When AlAsIn2Te3 (Pm) is calculated with hybrid DFT (HSE06), the calculated minimum vertical gap between the valence and conduction bands is 0.88 eV, the D_calc is 5.19 g/cm³ and the energy relative to competing phases is 31 meV/atom.
We ran hybrid DFT (HSE06) on AlInTe3 (Cc) and found that its calculated minimum vertical gap between the valence and conduction bands is 1.63 eV and its bandgap calculated with spin–orbit coupling (SOC) is 1.46 eV.
When BaLiP (P63/mmc) is calculated with hybrid DFT (HSE06), the calculated minimum vertical gap between the valence and conduction bands is 1.68 eV.
We ran hybrid DFT (HSE06) on AgBa2H6Li (P4/mmm) and found that its calculated minimum vertical gap between the valence and conduction bands is 1.22 eV, its D_calc is 4.89 g/cm³ and its energy relative to competing phases is 28 meV/atom.
When AlF5Sn (C2/c) is calculated with hybrid DFT (HSE06), the calculated minimum vertical gap between the valence and conduction bands is 4.80 eV.
We ran hybrid DFT (HSE06) on LaMoO6Sb (P-421m) and found that its calculated minimum vertical gap between the valence and conduction bands is 4.24 eV.
We ran r2SCAN+U on F6FeKRb2 (Fm-3m) and found that its calculated minimum vertical gap between the valence and conduction bands is 4.99 eV.
When Ga2PbS6Si (P1) is calculated with hybrid DFT (HSE06), the calculated minimum vertical gap between the valence and conduction bands is 3.74 eV.
When As4CdGa2Si (I-42m) is calculated with hybrid DFT (HSE06), the calculated minimum vertical gap between the valence and conduction bands is 1.14 eV, the D_calc is 5.12 g/cm³ and the energy relative to competing phases is 10 meV/atom.
We ran hybrid DFT (HSE06) on BaPb2(AsO4)2 (R-3m) and found that its calculated minimum vertical gap between the valence and conduction bands is 4.74 eV.
Experimentally, HgI2 (P42/nmc) has a band gap of 2.13 eV. We ran hybrid DFT (HSE06) on HgI2 (mercury diiodide) (P-3m1) and found that its calculated minimum vertical gap between the valence and conduction bands is 2.37 eV.
We ran hybrid DFT (HSE06) on AlGe2NaO6 clinopyroxene and found that its calculated minimum vertical gap between the valence and conduction bands is 5.61 eV.
When Mg2P2Se6 (P-31m) is calculated with hybrid DFT (HSE06), the calculated minimum vertical gap between the valence and conduction bands is 2.78 eV.
As measured, BiTeI (P-3m1) has a band gap of 0.38 eV. When BiTeI (bismuth tellurium iodide) (P3m1) is calculated with hybrid DFT (HSE06), the calculated minimum vertical gap between the valence and conduction bands is 1.73 eV.
As measured, ThO2 (cubic, Fm-3m) has a density of 9.991 g/cm³ (single crystal, 298 K). As measured, ThO2 (fluorite, Fm-3m) has a band gap of 6.0 eV. When ThO2 (thorium(IV) oxide) (P-3m1) is calculated with hybrid DFT (HSE06), the calculated minimum vertical gap between the valence and conduction bands is 6.10 eV, the D_calc is 6.27 g/cm³ and the energy relative to competing phases is 412 meV/atom.
We ran DFT (r2SCAN) on BaO2Pb (C2/c) and found that its calculated minimum vertical gap between the valence and conduction bands is 2.18 eV.
We ran hybrid DFT (HSE06) on Sc2O2S (scandium oxysulphide) (P63/mmc) and found that its calculated minimum vertical gap between the valence and conduction bands is 3.79 eV.
When BePdS2 (P-4m2) is calculated with hybrid DFT (HSE06), the calculated minimum vertical gap between the valence and conduction bands is 1.92 eV.
When Rb2TiO3 (Cmce) is calculated with hybrid DFT (HSE06), the calculated minimum vertical gap between the valence and conduction bands is 5.68 eV.
We ran hybrid DFT (HSE06) on AgCs2F6Ir (Fm-3m) and found that its calculated minimum vertical gap between the valence and conduction bands is 3.65 eV.
When F2H2MgSr (Cmc21) is calculated with hybrid DFT (HSE06), the calculated minimum vertical gap between the valence and conduction bands is 4.82 eV.
When CaI2Sb (P-3m1) is calculated with hybrid DFT (HSE06), the calculated minimum vertical gap between the valence and conduction bands is 1.24 eV.
When Na2O6TiW (P31c) is calculated with hybrid DFT (HSE06), the calculated minimum vertical gap between the valence and conduction bands is 5.09 eV, the bandgap calculated with spin–orbit coupling (SOC) is 4.95 eV, the D_calc is 5.02 g/cm³ and the energy relative to competing phases is 37 meV/atom.
When AgAs2LiTe4 (Cm) is calculated with hybrid DFT (HSE06), the calculated minimum vertical gap between the valence and conduction bands is 0.30 eV.